## Mg$_{5}$S$_{2}$SeTe$_{2}$ [R3m]
r2SCAN+D3(BJ)-ATM results
volume per atom: 27 Å³/atom

## Ba$_{2}$BeN$_{2}$ [I4/mmm], +1.5% [100] uniaxial strain
mBEEF results
strain energy E$_{s}$: 0.920 meV/atom
applied uniaxial stress (σ > 0 for tension): 1.200 GPa

## CaSiGeO5 [C2/c]
TM results
calculated energy gap: 4.0 eV

## Ba2Ag [I4/mmm]
MACE-MPA-0 (machine-learned potential) results
ΔE$_{f}$: -0.2 eV/atom

## AuCu$_{3}$O$_{2}$ [P2]
HISS results
volume per atom: 14 Å³/atom

## Ga$_{4}$O$_{7}$Sr [C2/c], +0.75% [010] uniaxial strain
DFT-PBEsol results
volume per atom: 14 Å³/atom
measured: unstrained Ga4O7Sr (C2/c): volume 14.11 Å³/atom (diffraction)

## AsF$_{6}$O$_{2}$P [P$\bar{1}$], external pressure of 8 GPa
vdW-DF3-opt1 results
calculated lowest direct bandgap: 5.163 eV

## LT-GePtTi
DFT (r2SCAN) results
volume per atom: 18 Å³/atom

## CdMg$_{3}$Te$_{4}$ [P$\bar{4}$m2]
DFT (r2SCAN) results
lowest ω$_{opt}$(Γ) (< 0 if imaginary): 37.82 cm-1

## F$_{7}$InLuSc [Amm2]
DFT (r2SCAN) results
remark: doubtful: the cell and its end members may not have kept one structure
enthalpy of mixing ΔH$_{mix}$ from the Cmmm end members Sc$_{2}$InF$_{7}$ and Lu$_{2}$InF$_{7}$: 7.928 meV/atom

## HgSSeZn [P6$_{3}$mc]
PET-OMat-S (machine-learned potential) results
remark: without LO-TO splitting
maximum zone-center phonon frequency (no LO-TO splitting): 304 cm-1

## Pb$_{2}$S$_{3}$Sn [Immm]
SCAN results
volume per atom: 26 Å³/atom

## Ag2AlGaS4 [I-4]
DFT-PBEsol results
Θ$_{D}$ (elastic): 269.7 K

## AgIrZn$_{2}$ [I$\bar{4}$m2], constrained to the MgIrZn$_{2}$ lattice
DFT (r2SCAN) results
electronic density of states near the Fermi level (within about 0.2 eV): 0.395 states/eV per atom
average Fermi velocity: 6.569 10⁵ m/s
intraband plasma frequency ω$_{p}$ (isotropic average): 5.756 eV
ħω_p,ab: 5.206 eV
ħω_p,c: 6.724 eV
orientation-averaged ρλ product: 10.44 10⁻¹⁶ Ω m²

## CoNiZnGa [I-4m2]
DFT (r2SCAN) results
electronic density of states near the Fermi level (within about 0.2 eV): 0.612 states/eV per atom
average Fermi velocity: 3.413 10⁵ m/s

## HLuO [R$\bar{3}$m]
AM05 results
bulk modulus B$_{0}$: 123 GPa